Simulation summary

Formula  Symmetry  System  Functional  Remark  Result  measured
PrAlO3  R-3c  -  MACE-MPA-0 (machine-learned potential)  -  cell volume per atom 11.0 Å^3/atom  volume 10.78 Å³/atom (diffraction)
Co7B3  P63mc  Fe substitutional on Co (Fe_Co) (site 1 of 3), 1 out of 28  r2SCAN  -  ΔE_sub -0.08 eV  -
LaYRuPd  F-43m  (110) surface, 9.9 Å film  HSE06  doubtful: it includes the strain energy of another functional's geometry  E_surf 1.02 J m⁻²  -
Mg3IrCu  Cmcm  (110) surface, 8.6 Å film  r2SCAN  -  workfunction 3.52 eV  -